DFT results

NdOF (Pnma) | r2SCAN+rVV10 | formation enthalpy: -4.14 eV per atom [measured: NdOF (R-3m): formation enthalpy -1202 kJ/mol (powder, 298 K, oxide melt drop solution calorimetry)]
Na3TeF (Pm-3m) | r2SCAN | formation enthalpy: -1.86 eV per atom